First-principles data

Compound; Space group; System; Theory; Remark; Result; measured
PdRuTi4; P4/mmm; (001) biaxial strain, ε∥ = -3%, ε⊥ = 0; HSE06 hybrid DFT; doubtful: the average over energy may be far from the value at the Fermi level itself, and can even change the other way; DOS within ~0.2 eV of EF 0.503 states/eV per atom; -
MnPt2Ni2; C2/m; -; r2SCAN meta-GGA; not the ground state; "DOS within ~0.2 eV of EF 0.733 states/eV per atom; spin polarization around the Fermi energy -53.68 %; max. atomic spin moment ms 3.950 μB"; -
copper selenophosphate; P-43m; +1% biaxial strain parallel to (001); r2SCAN meta-GGA; -; "DOS within ~0.2 eV of EF 0.330 states/eV per atom; strain energy 0.963 meV atom⁻¹; avg. in-plane stress (+ = tension) 0.722 GPa"; -
SrCoF6; R-3m; +0.75% uniaxial strain along [1-100]; DFT (PBEsol); -; "DOS within ~0.2 eV of EF 0.775 states/eV per atom; spin polarization around the Fermi energy -99.97 %; max. atomic spin moment ms 0.734 μB"; -
GeSi6Sn; P3m1; -; r2SCAN+SOC; -; DOS within ~0.2 eV of EF 0.055 states/eV per atom; -
C4GeSi3Sn2; R3m; -; DFT (PBEsol); -; "DOS within ~0.2 eV of EF 0.128 states/eV per atom; isotropic shear modulus μ (Hill approximation) 80.10 GPa; isotropic Young's modulus in the Voigt–Reuss–Hill (VRH) scheme 201.3 GPa; single-crystal elastic constant C11 232.1 GPa; single-crystal elastic constant C12 81.79 GPa; single-crystal elastic constant C13 74.24 GPa"; -
GaPTi2; Cmcm; lattice fixed to that of Zr2GaP; rev-vdW-DF2; -; DOS within ~0.2 eV of EF 0.784 states/eV per atom; -
GaPdRuTi; I-4m2; -; DFT-LDA; -; "DOS within ~0.2 eV of EF 0.326 states/eV per atom; average vF 5.411 10⁵ m/s"; -
B2CLaRh2; I4/mmm; lattice fixed to that of LaRh2B2N; r2SCAN-L; -; DOS within ~0.2 eV of EF 0.360 states/eV per atom; -
CaGe; Cmcm; +1.5% biaxial strain parallel to (001); r2SCAN meta-GGA; -; "DOS within ~0.2 eV of EF 0.378 states/eV per atom; strain energy 3.762 meV atom⁻¹; avg. in-plane stress (+ = tension) 1.572 GPa"; -
SnTaV2; Cmcm; -0.75% biaxial strain parallel to (001); r2SCAN meta-GGA; -; "DOS within ~0.2 eV of EF 0.784 states/eV per atom; strain energy 1.882 meV atom⁻¹; avg. in-plane stress (+ = tension) -2.325 GPa"; -
CoFe2Pd3; P2/m; -; DFT (PBEsol); -; "DOS within ~0.2 eV of EF 0.863 states/eV per atom; spin polarization around the Fermi energy -67.12 %; max. atomic spin moment ms 2.922 μB"; -
LuO2; P-1; lattice fixed to that of LaO2; optB88-vdW; doubtful: a control may not isolate what it is meant to, or may not be quite as described; DOS within ~0.2 eV of EF 0.363 states/eV per atom; -
RhNiCuIn; F-43m; -; r2SCAN meta-GGA; -; "DOS within ~0.2 eV of EF 0.333 states/eV per atom; average vF 5.470 10⁵ m/s"; -
AsIn4Sb3; R3m; -; HSE12s; -; DOS within ~0.2 eV of EF 0.025 states/eV per atom; -
GaSbSn; P-3m1; -; DFT (PBEsol); -; "DOS within ~0.2 eV of EF 0.051 states/eV per atom; isotropic shear modulus μ (Hill approximation) 23.87 GPa; isotropic Young's modulus in the Voigt–Reuss–Hill (VRH) scheme 61.01 GPa; single-crystal elastic constant C11 78.42 GPa; single-crystal elastic constant C12 29.21 GPa; single-crystal elastic constant C13 26.96 GPa"; -
YNi2Al; P4/mmm; on the lattice of ScNi2Al; DFT-LDA; -; "DOS within ~0.2 eV of EF 0.571 states/eV per atom; average vF 4.850 10⁵ m/s"; -
AlAs2Ga3N2; Pmm2; -; HSE06 hybrid DFT; -; DOS within ~0.2 eV of EF 0.050 states/eV per atom; -
NbZn; P2_1/m; lattice fixed to that of MoZn; AM05; -; DOS within ~0.2 eV of EF 0.616 states/eV per atom; -
CuTi3; Pm-3n; -; r2SCAN meta-GGA; -; "DOS within ~0.2 eV of EF 1.125 states/eV per atom; isotropic shear modulus μ (Hill approximation) 54.42 GPa; isotropic Young's modulus in the Voigt–Reuss–Hill (VRH) scheme 143.3 GPa; single-crystal elastic constant C11 226.4 GPa; single-crystal elastic constant C12 81.99 GPa; single-crystal elastic constant C44 44.98 GPa"; -
L21 InPd2Y; -; -; DFT (PBEsol); -; "DOS within ~0.2 eV of EF 0.499 states/eV per atom; average vF 6.860 10⁵ m/s; unscreened plasma energy averaged over polarisation directions 5.754 eV; bulk resistivity × MFP, directional mean 10.49 10⁻¹⁶ Ω m²"; -
AlW; P4/nmm; -; r2SCAN meta-GGA; -; "DOS within ~0.2 eV of EF 0.416 states/eV per atom; average vF 4.743 10⁵ m/s; isotropic shear modulus μ (Hill approximation) 120.5 GPa; isotropic Young's modulus in the Voigt–Reuss–Hill (VRH) scheme 300.9 GPa; single-crystal elastic constant C11 321.8 GPa; single-crystal elastic constant C12 141.7 GPa"; -
AgPd; I4_1/amd; -; r2SCAN meta-GGA; -; "DOS within ~0.2 eV of EF 0.287 states/eV per atom; unscreened plasma energy averaged over polarisation directions 4.809 eV; in-plane Drude plasma frequency 4.903 eV; intraband plasma frequency ωp (E ∥ c) 4.614 eV; bulk resistivity × MFP, directional mean 17.51 10⁻¹⁶ Ω m²; bulk resistivity × MFP, basal plane 17.35 10⁻¹⁶ Ω m²"; -
AuHfInZn; F-43m; -; WC; -; DOS within ~0.2 eV of EF 0.297 states/eV per atom; -
Ta; Im-3m; -; DFT (PBEsol); -; "DOS within ~0.2 eV of EF 1.330 states/eV per atom; average vF 6.058 10⁵ m/s; unscreened plasma energy averaged over polarisation directions 9.076 eV; bulk resistivity × MFP, directional mean 4.138 10⁻¹⁶ Ω m²"; plasma energy = 7.2 eV (295 K, Drude fit)
AgAl5; Pmmm; -; r2SCAN meta-GGA; -; DOS within ~0.2 eV of EF 0.340 states/eV per atom; -
FeCo2Pt; P4/mmm; -; mBEEF; -; "DOS within ~0.2 eV of EF 0.637 states/eV per atom; average vF 4.244 10⁵ m/s; spin polarization around the Fermi energy -68.43 %; max. atomic spin moment ms 3.137 μB"; -
HfZrCTe; P-6m2; -; r2SCAN meta-GGA; -; DOS within ~0.2 eV of EF 0.213 states/eV per atom; -
ScAlGa; I4/mmm; -; rVV10; -; DOS within ~0.2 eV of EF 0.526 states/eV per atom; -
Ga3In2S2; R-3m; -; r2SCAN+D3(BJ); -; DOS within ~0.2 eV of EF 0.293 states/eV per atom; -
InPd2Pt; P4/mmm; -; DFT-LDA; -; "DOS within ~0.2 eV of EF 0.788 states/eV per atom; average vF 3.711 10⁵ m/s"; -
GaPdSc; Cmcm; -; r2SCAN meta-GGA; -; "DOS within ~0.2 eV of EF 0.407 states/eV per atom; unscreened plasma energy averaged over polarisation directions 3.731 eV; bulk resistivity × MFP, directional mean 19.48 10⁻¹⁶ Ω m²"; -